First-principles data

Formula	Space group	Functional	Volume [Å3/atom]	measured
vacancy-ordered double perovskite rubidium hexachloropalladate	-	GGA-PBE	30	volume = 27.69 Å³/atom (diffraction)
orthorhombic NaAlS2	Pna2_1, No. 33	r2SCANh	23	-